- TlAlPAs(112̄0) (P3m1, #156), d_slab = 6.2 Å: DFT-HSE06 calculated band gap 1.06 eV
- BiSbSTe2 (Cm): r²SCAN+D4 calculated band gap 0.25 eV
- AuGa, film, in (001) orientation,, thickness ≈ 9 Å, La substituted for the outermost Ga: DFT-PBEsol calculated band gap 0.00 eV
- YScAlN₃(112̄0) (P3m1, #156), d_slab = 9.5 Å: DFT-PBE calculated band gap 0.98 eV
- MgCd₂S₂Se (P3m1, #156): HSE06@PBE calculated band gap 2.28 eV
- Co2HfSi2 (I4/mmm): DFT (LDA) calculated band gap 0.00 eV
- ZnP2, (001) film, about 14 Å thick, with Sb for the outermost P: PBE0@PBE calculated band gap 2.62 eV
- HfPtS₄ (P2/m, #10): GLLB-SC calculated band gap 1.08 eV
- rhombohedral Al₄C₃(112̄0), d_slab = 8.3 Å: rev-vdW-DF2 calculated band gap 0.97 eV; vs experimental value: bulk Al4C3 (R-3m): band gap 2.3 eV (single crystal, optical absorption)
- Si₃Ge (P4̄m2, #115): GFN1-xTB (tight binding) (remark: doubtful: the gap is so narrow that the bands may be crossed or inverted) calculated band gap 0.14 eV
- cubic BaCl₂(111), d_slab = 8.5 Å: DFT-PBE calculated band gap 5.31 eV
- FeB-type TiB(010), d_slab = 4.6 Å: DFT-r2SCAN calculated band gap 0.00 eV; vs experimental value: bulk TiB (Pnma): band gap 0 eV (a metal, no gap)
- InAlSbAs(112̄0) (P3m1, #156), d_slab = 10.9 Å: DFT-PBE calculated band gap 0.82 eV
- Sc2InAlN4 (C2/m), (010) surface, 4.8 Å film: DFT (LDA) calculated band gap 0.27 eV
- B1 CdS: HSE03 calculated band gap 1.01 eV; vs experimental value: CdS (P63mc): band gap 2.42 eV (bulk)
- 2H-WTe₂, 2D sheet, 4-layer stack: HSE06@PBE calculated band gap 1.27 eV; vs experimental value: WTe2 (1T'): band gap 0.06 eV (monolayer, film, epitaxial, approximate, spin-orbit gap, STS and ARPES)
- RbKRe₄As₄(010) (C2/m, #12), d_slab = 5.9 Å: DFT (LDA) calculated band gap 0.00 eV
- Mg₃Cd₃SeTe₅ (Cm, #8): HSE06@PBE calculated band gap 2.22 eV
- Ag4AlGa3Se4Te4 (C2): DFT-PBE calculated band gap 0.49 eV
- HfO2 (Pca21), (010) surface, 5.0 Å film: HSE06@PBE calculated band gap 5.29 eV; vs experimental value: HfO2 (phase not stated): band gap 5.6 eV (approximate, gate dielectric)
- HfFeSi (Pnma): DFT-PBEsol calculated band gap 0.00 eV
- Ga₃AsSb₂(112̄0) (P3m1, #156), d_slab = 6.3 Å: DFT-PBEsol (remark: doubtful: the gap is so narrow that the bands may be crossed or inverted) calculated band gap 0.02 eV
- delafossite AgInO₂(112̄0), d_slab = 6.6 Å: LAK calculated band gap 0.94 eV; vs experimental value: bulk AgInO2 (R-3m): band gap 2.0 eV
- W₂Mo₂Se₆TeS, 2D sheet: DFT-HSE06 calculated band gap 1.87 eV
- LiNb₂O₅ (P2/m, #10): DFT-r2SCAN calculated band gap 0.00 eV
- InGa3AlP5 (R3m), (11-20) surface, 3.9 Å film: DFT-HSE06 calculated band gap 2.71 eV
- Ga₅PAs₄(112̄0) (R3m, #160), d_slab = 6.0 Å: DFT-PBEsol calculated band gap 0.18 eV; vs experimental value: bulk Ga5PAs4 (alloy, F-43m): band gap 1.62 eV (300 K)
- Fe₅Co₂Pt₂Ni (P2/m, #10): DFT-PBE calculated band gap 0.00 eV
- B₂NP(112̄0) (P3m1, #156), d_slab = 4.3 Å: DFT-PBEsol (remark: doubtful: the gap is so narrow that the bands may be crossed or inverted) calculated band gap 0.09 eV
- Cd2TeSe (P-4m2): HSE06@PBE calculated band gap 1.23 eV
- WNbSi4, (001) film, about 12 Å thick, with As for the outermost Si: DFT-PBEsol calculated band gap 0.00 eV
- InP, (110) film, about 12 Å thick, with N for the outermost P: DFT-PBE (remark: doubtful: the gap is so narrow that the bands may be crossed or inverted) calculated band gap 0.05 eV